First-principles data

trigonal cerium(III) oxide (Ce2O3) in #164 / DFT (r2SCAN) / mean atomic volume 15.7 Å³/atom; vs lab value: Ce2O3 (P321): volume 15.80 Å³/atom (diffraction)
monoclinic Pt5P2 in #15 / DFT (PBE) / theoretical density 14.19 g/cc / formation energy with respect to competing phases 126 meV atom⁻¹ / atomisation energy per atom 5.22 eV atom⁻¹ / Fermi-level density of states 0.53 per eV per atom
BaAu2S2 in I41/amd / hybrid DFT (HSE06) / computed minimum direct energy gap 2.49 eV; vs lab value: band gap 2.49 eV
triclinic (P2I4)(NH3) in #1 / r2SCAN+D4 / theoretical density 3.57 g/cc / formation energy with respect to competing phases 108 meV atom⁻¹
Y2Mg7S10 in P-1 / r2SCAN, on the structure from HSE06 / electronic contribution to the dielectric constant (r2SCAN) 5.22
trigonal AlGeSbO6 in #149, compare: structure / BEEF-vdW against the same structure / ΔE(BEEF-vdW) vs. the trial's reported lower-lying structure 56 meV atom⁻¹
cubic LiCa2Cd in #225 / DFT (r2SCAN) / net spin moment 0.00 μB per atom
orthorhombic sodium metasilicate (Na2SiO3) in #36 / hybrid DFT (HSE06) / mean atomic volume 12.9 Å³/atom; vs lab value: volume 12.58 Å³/atom (diffraction)